At the DFT-PBEsol level, H6VO3F3 (R3m) (at 1.5 GPa) shows a cell length a of 7.116 Å, a cell parameter along the c axis of 7.705 Å, a density of 2.388 g/cm³, a mean nearest-neighbour distance of 1.199 Å, a shortest H–X distance (X in the first shell) of 1.010 Å and a longest H bond length in the first coordination shell of 1.010 Å.
At the MACE-MPA-0+D3(BJ) (machine-learned potential) level, Sr3Bi2S6 (R-3m) shows an elastic modulus C44 of 24.87 GPa and a Poisson's ratio (Voigt–Reuss–Hill average) of 0.240.
According to HISS, MgZnPt6 (Fm-3m) (-2.4% biaxial strain in the (111) plane, other dimensions held) has a computed energy gap of 0.0 eV.
According to N12, hexagonal C2 Se1 Sn4 Te1 (#187) (remark: doubtful: it relaxed to a cell whose proportions differ from the given one's by over 8%) has an atomic volume of 19 Å3/atom.
According to DFT (r2SCAN), monoclinic C1 Si9 Sn4 (#8) has a shortest C–X distance (X in the first shell) of 1.930 Å and a longest C bond length in the first coordination shell of 2.176 Å.
At the optB86b-vdW level, trigonal Cd1 Co1 Cs1 H6 (#149) (under 3 GPa pressure) shows an electron band mass of 1.07 mₑ.
According to DFT-PBEsol, orthorhombic Cs1 K1 Pd1 Se2 (#44) has an electron band mass of 0.70 mₑ.
At the RPA@PBEsol level, rhombohedral C2 Mo2 Ta1 (#166) (remark: doubtful: it includes the strain energy of another functional's geometry) shows a ΔHf of -0.3 eV atom⁻¹.
At the DFT (r2SCAN) level, monoclinic Au1 Fe1 Sb4 (#10) (+1.5% isotropic strain within the (001) plane) shows a longest Fe bond length in the first coordination shell of 2.583 Å and a strain perpendicular to the (001) plane of -0.699 %.
At the DFT-PBEsol level, orthorhombic Ge1 Ni1 Pd1 Si1 Sr1 (#28) shows an atomic volume of 17 Å3/atom.
According to DFT-PBEsol, tetragonal Co1 Cu1 Fe2 Ni1 (#99) has an atomic volume of 11 Å3/atom.
At the PET-OMAD-S+D3(BJ) (machine-learned potential) level, SnGe3P4 (R-3m) shows a bulk modulus K of 49 GPa.
At the SCAN+rVV10 level, cubic plutonium dodecaboride (#225) shows an atomic volume of 8 Å3/atom.
According to hybrid DFT (HSE06), monoclinic Ba1 Bi4 O12 Sr1 (#12) has a computed lowest direct band-gap energy E_dir of 2.763 eV.
According to hybrid DFT (HSE06), trigonal Ba3 O1 S2 (#164) (ordering with P3m1 symmetry, 17% of pairs unlike) has a density of 4.782 g/cm³, a mean nearest-neighbour distance of 3.037 Å, a cell length a of 4.308 Å and a cell parameter along the c axis of 21.27 Å.
In experiments on SrSnO3 (Pnma), the volume is 13.07 Å³/atom (diffraction). According to DFT-PBEsol, cubic perovskite strontium stannate has an atomic volume of 13 Å3/atom.
According to DFT-PBEsol, cubic vanadium(III) fluoride (#221) has an elastic modulus C12 of 37.52 GPa, an elastic modulus C44 of 24.24 GPa, a largest local spin magnetic moment μ_spin of 1.854 μ_B, a Poisson's ratio (Voigt–Reuss–Hill average) of 0.318, a longitudinal acoustic velocity (polycrystalline average) of 7.665 km/s and a transverse elastic wave velocity in the polycrystal of 3.964 km/s.
According to SevenNet-0 (machine-learned potential), trigonal Al2 Ca1 Cu2 Mg1 (#164) has a lowest optical phonon frequency at Γ (imaginary shown as negative) of 88.23 cm-1.
At the r2SCAN+rVV10 level, rock-salt LaS (Fm-3m) (on the lattice of ThS) shows an electronic DOS in a window of about ±0.2 eV centered on the Fermi energy of 0.493 states/eV per atom.
At the BLYP level, α-Sr2CrO4 (I4/mmm) (spins parallel) shows a magnetization M of 0.3 Bohr magnetons per atom.
According to DFT (r2SCAN), rhombohedral Ge2 Ni1 Ru1 Si2 (#166) has a cell length a of 3.935 Å, a cell parameter along the c axis of 20.06 Å, a density of 6.689 g/cm³ and a mean nearest-neighbour distance of 2.393 Å.
According to TASK, KMg4Bi3 (R-3m) has a hole conductivity effective mass (directional harmonic mean) of 0.286 mₑ.
According to DFT-PBEsol, orthorhombic WSnO4 has a hole conductivity effective mass (directional harmonic mean) of 1.395 mₑ.
At the DFT (r2SCAN) level, rhombohedral C5 Hf2 Nb2 W1 (#160) (+0.8% isotropic strain within the (0001) plane) shows a cell length a of 3.220 Å, a cell parameter along the c axis of 38.85 Å, a density of 11.23 g/cm³, a mean nearest-neighbour distance of 2.253 Å, a shortest C–X distance (X in the first shell) of 2.214 Å and a longest C bond length in the first coordination shell of 2.308 Å.
According to DFT (r2SCAN), tetragonal Ag2 Be1 Ge1 S4 (#121) has a computed energy gap of 1.1 eV.
At the SevenNet-l3i5 (machine-learned potential) level, trigonal Ir1 O6 Ru2 (#164) shows a G_Hill of 86.34 GPa, a Young's modulus E in the Hill approximation of 234.3 GPa, an elastic modulus C11 of 393.4 GPa, an elastic modulus C12 of 216.8 GPa, an elastic modulus C13 of 225.0 GPa and an elastic modulus C33 of 340.3 GPa.
According to DFT-PBEsol, orthorhombic Cu1 Hg7 (#69) has an electronic DOS in a window of about ±0.2 eV centered on the Fermi energy of 0.329 states/eV per atom.
At the PET-OMat-S (machine-learned potential) level, Ag4S3 (I41/amd) shows a ΔHf of 0.0 eV atom⁻¹.
At the DFT (LDA) level, B1 indium arsenide shows an electronic DOS in a window of about ±0.2 eV centered on the Fermi energy of 0.541 states/eV per atom and a mean Fermi speed of 8.885 10⁵ m/s.
At the DFT (r2SCAN) level, tetragonal Ba1 Fe1 La1 O4 (#107) shows a magnetization M of 0.7 Bohr magnetons per atom.
According to PBE0, rhombohedral Al1 Ga1 In2 P4 (#160) (+0.8% isotropic strain within the (0001) plane) has a computed lowest direct band-gap energy E_dir of 2.320 eV.
As measured, TiGe2 (Fddd) has a band gap of 0 eV (metallic, no gap). According to OFR2, tetragonal titanium digermanide (#139) has a computed energy gap of 0.0 eV.